hexagonal Br3 Rb1 V1 (P63/mmc, no. 194), +1.5% uniaxial strain parallel to [1-100]
functional: DFT (r2SCAN)
mean atomic volume: 31.3 Å³ per atom
experimental value: unstrained Br3 Rb1 V1 (P63/mmc): volume = 29.85 Å³/atom (diffraction)